Computed values

Crystal & Space group & Case & Theory & Result & measured \\
\hline
Cs2Te5 & C2/m & - & DFT (LDA) & electron effective mass 0.29 m₀ & - \\
wolframite-type MgWO4 & P2/c & -1% axial strain in the [010] direction & hybrid DFT (HSE06) & average volume per atom 10.9 A^3/atom & unstrained MgWO4 (P2/c): volume = 10.98 Å³/atom (diffraction) \\
Co6In5Al & Cmmm & - & DFT (r2SCAN) & heat of formation 0.10 eV per atom & - \\
FeRu5Sn6 & C2/m & - & HISS & calculated electronic band gap 0.00 eV & - \\